Calculated properties

BLYP predicts that LaNi$_2$In (space group #166) (remark: doubtful: it includes the strain energy of another functional's geometry) has a ΔE$_f$ of -0.29 eV atom⁻¹.
r2SCAN meta-GGA predicts that Mg$_6$CuZn (100) (space group #139) (8.8 Å thick film) (remark: doubtful) has a density of states N(E) averaged over approximately E$_F$ ± 0.2 eV of 0.353 states/eV per atom.
HSE06 hybrid DFT gives Bi$_2$SbTe (10$\bar{1}$0) (space group #166) (4.0 Å thick film) (remark: doubtful) a density of states N(E) averaged over approximately E$_F$ ± 0.2 eV of 0.490 states/eV per atom.
DFT (PBEsol) gives the (001) surface of Sc5Sb4S (space group I4/mmm) (14.2 Å film) an E$_{surf}$ of 0.67 J/m².
PBEsol+SOC gives a neutral vacancy on the Al sublattice (VAl) in δ-LiAlO$_2$ (40 atoms/cell) a total magnetization of the cell of 3 μ_B, a maximum site-projected spin moment of 0.465 μ_B and a magnitude of the largest atomic orbital magnetic moment of 0.004 μ_B.
vdW-DF-cx gives La$_3$Pt$_4$Ge$_2$ (010) (space group #12) (4.3 Å thick film) (remark: doubtful: it includes the strain energy of another functional's geometry) an E$_{surf}$ of 1.40 J/m².
r2SCAN meta-GGA predicts that CaF2-type NiSi$_2$ (311) (19.5 Å thick film) has a density of states N(E) averaged over approximately E$_F$ ± 0.2 eV of 0.231 states/eV per atom.
r2SCAN meta-GGA predicts that CaAgGa4 (space group C2/m) has an a-axis lattice constant of 9.676 Å, a length of lattice vector b of 6.218 Å, a lattice parameter c of 8.130 Å, a volumetric mass density of 5.991 g cm⁻³, an average nearest-neighbor distance ⟨d$_{NN}$⟩ of 2.654 Å and an angle between the a and c axes of the conventional cell of 104.6 degrees.
OFR2 gives Fe$_4$Co$_2$PtNi (space group #123) a density of states N(E) averaged over approximately E$_F$ ± 0.4 eV of 0.969 states/eV per atom, a spin polarisation of the electronic states near the Fermi level of -47.98 % and a maximum site-projected spin moment of 2.692 μ_B.
r2SCAN+rVV10 predicts that a neutral vacancy on the Ga sublattice (VGa) (4-fold site) in Ba$_2$CuGa$_3$Al$_4$ (space group #115) (pure-element reservoirs, 30-atom supercell) has a ΔE$_f$ of 1.48 eV.
OFR2 predicts that a Sn substitutional on In (SnIn) (site 1 of 2) in Na$_3$InP$_2$ (space group #14) (1 in every 8 substituted) (remark: doubtful: it includes the strain energy of another functional's geometry) has a substitutional energy of 0.87 eV.
r2SCAN meta-GGA predicts that CaNi$_2$SiAs (100) (space group #107) (6.0 Å thick film) has an average nearest-neighbor distance ⟨d$_{NN}$⟩ of 2.392 Å, an extent of the slab's atomic coordinates along the surface normal of 4.449 Å and a shortest interatomic contact of 2.156 Å.
r2SCAN meta-GGA predicts that a neutral vacancy on the O sublattice (VO) in BiTeS$_2$O (space group #129) (40 atoms/cell) has a density of states N(E) averaged over approximately E$_F$ ± 0.4 eV of 0.179 states/eV per atom.
r2SCAN+D3(BJ) predicts that the (110) surface of Bi2Ti2O7 (space group C2/m) (16.7 Å film) has an E$_{surf}$ of 0.72 J/m².
HSEsol gives MgHf$_5$Ir$_6$ (001) (space group #71) (19.6 Å thick film) a calculated band gap of 0.00 eV.
r2SCAN+D3(BJ) predicts that a Bi substitutional on As (BiAs) in ScAsS$_3$ (space group #62) (1 in every 8 substituted) has a substitutional energy of -0.94 eV.
OFR2 gives a vanadium substitutional on Zr in Zr$_2$FePd$_9$ (space group #123) (1 in every 4 substituted) (remark: doubtful: it includes the strain energy of another functional's geometry) a substitutional energy of 2.39 eV.
DFT (PBEsol) predicts that a P substitutional on O (PO) (site 4 of 8) in Hf$_3$TiO$_8$ (space group #6) (1 in every 32 substituted) has a total magnetization of the cell of 1 μ_B and a maximum site-projected spin moment of 0.308 μ_B.
r2SCAN meta-GGA predicts that Rb$_2$PdH$_2$ (001) (space group #139) (12.7 Å thick film) has a conduction band minimum below the vacuum level of 0.41 eV.
BEEF-vdW gives SrCaLaFe$_3$O$_9$ (space group #156) an atomic volume of 11.4 Å^3/atom.
DFT-LDA predicts that a neutral vacancy on the In sublattice (VIn) in spinel MgIn$_2$Se$_4$ (28 atoms/cell) has a calculated maximum bandgap in the neighbourhood of the Fermi energy of 0.438 eV and a calculated occupied-unoccupied gap of 0.000 eV.
r2SCAN+SOC gives an In substitutional on Sn (InSn) (site 2 of 4) in SnGe$_2$ (space group #25) (1 in every 8 substituted) (remark: doubtful: it includes the strain energy of another functional's geometry) a substitutional energy of -0.01 eV.
Experimentally, bulk GaTaO4 (P2/c) has a band gap of 4.61 eV (powder, diffuse reflectance). DFT (PBEsol) predicts that GaTaO$_4$ (010) (space group #33) (9.3 Å thick film) has a calculated band gap of 3.24 eV.
r2SCAN meta-GGA predicts that MgNiGa (space group #189) has a calculated band gap of 0.00 eV.
DFT (PBEsol) gives a Pb substitutional on Pd (PbPd) (13-fold site) in Pd$_6$Sn$_2$Te (space group #189) (1 in every 18 substituted) a density of states N(E) averaged over approximately E$_F$ ± 0.4 eV of 0.400 states/eV per atom.
HSE12 gives In$_2$STe$_2$ (100) (space group #44) (8.7 Å thick film) a conduction band minimum below the vacuum level of 3.71 eV.
DFT-LDA predicts that a 2D sheet of α-ZrNCl (1-layer slab) has a conduction band minimum below the vacuum level of 4.94 eV.
WC predicts that Pb substituting for As in SrRh2As2 (space group I4/mmm) (1 in 10) (remark: doubtful: it includes the strain energy of another functional's geometry) has a substitutional energy of 1.31 eV.
rVV10 gives a 2D sheet of Ge$_2$Te$_3$ (space group #162) (4-layer slab) a density of states N(E) averaged over approximately E$_F$ ± 0.2 eV of 0.488 states/eV per atom.
PET-OMat-S (machine-learned potential) gives an Ag substitutional on Al (AgAl) in B3 AlSb (1 in every 27 substituted) a substitutional energy of 1.38 eV.
SOGGA gives a neutral Sn vacancy (site 1 of 2) in TiSn2Pt2Se10 (space group P3m1) (45-atom cell) (remark: doubtful) a total magnetization of the cell of 0.180 μ_B and a maximum site-projected spin moment of 0.032 μ_B.
BEEF-vdW gives Sc$_4$Rh$_8$TlInAl$_2$ (space group #139) a density of states N(E) averaged over approximately E$_F$ ± 0.4 eV of 0.345 states/eV per atom and an excess enthalpy over a mechanical mixture of P4/mmm Sc$_2$Rh$_4$InAl and P4/mmm Sc$_2$Rh$_4$TlAl of 0.269 meV atom⁻¹.